Computed values

Experiment gives unstrained Sr2RuO4 (I4/mmm) a volume of 13.60 Å³/atom (diffraction). We ran GGA-PBEsol on layered perovskite distrontium ruthenate (I4/mmm) (-2.25% biaxial strain parallel to (001)) and found that its volume per atom is 12.9 Å³/atom.
When cubic MnCoS (F-43m) (6 GPa) is calculated with GGA-PBEsol, the volume per atom is 12.3 Å³/atom.
When WMo3S6Se2 (P3m1) (+2% biaxial strain in the (0001) plane) is calculated with PET-OMAD-S+D3(BJ) (machine-learned potential), the volume per atom is 17.4 Å³/atom.
When monoclinic TaPtS₄ (P2/m) is calculated with DFT-LDA, the volume per atom is 18.4 Å³/atom.
We ran GGA-PBE on tetragonal TaW₆ (I4/mmm) (-0.75% biaxial strain parallel to (001)) and found that its volume per atom is 16.3 Å³/atom.
We ran DFT-LDA on tetragonal GePbCSn (P-4m2) and found that its volume per atom is 21.6 Å³/atom.
When rhombohedral In₄C₂Ge (R3m) is calculated with rev-vdW-DF2, the volume per atom is 20.8 Å³/atom.
Measurements on CO2 (Pa-3) find a volume of 14.82 Å³/atom (150 K, diffraction). We ran r2SCAN meta-GGA on tetragonal carbon dioxide (CO₂) (P4₂/mnm) and found that its volume per atom is 9.1 Å³/atom.
When triclinic ordered Si₀.₅Ge₀.₅O₂ (P1) is calculated with r2SCAN meta-GGA, the volume per atom is 18.0 Å³/atom.
We ran GGA-PBE on rhombohedral Al₄Ta₃C₆ (R-3m) and found that its volume per atom is 11.3 Å³/atom.
When NaS (R-3m) is measured, the volume is 26.23 Å³/atom (diffraction). When β-sodium disulfide is calculated with PBE+D3(BJ), the volume per atom is 21.1 Å³/atom.
When NaAuC2N2 (R-3) (at 10 GPa) is calculated with SevenNet-l3i5 (machine-learned potential), the volume per atom is 13.9 Å³/atom.
We ran PBE+D3(BJ) on Td-tungsten telluride (+1% [010] uniaxial strain) and found that its volume per atom is 24.8 Å³/atom.
When Ca3Ti2SnO9 (Amm2) is calculated with MACE-MPA-0 (machine-learned potential), the volume per atom is 15.4 Å³/atom.
As measured, Ag (Fm-3m) has a volume of 16.87 Å³/atom (diffraction). When rhombohedral elemental silver (Ag) (R-3m) is calculated with EAM (force field), the volume per atom is 17.2 Å³/atom.
Experiment gives unstrained Y2Si2O7 (C2/m) a volume of 12.92 Å³/atom (280 K, diffraction). When β-YDS (+1.5% biaxial strain parallel to (100)) is calculated with GGA-PBEsol, the volume per atom is 13.2 Å³/atom.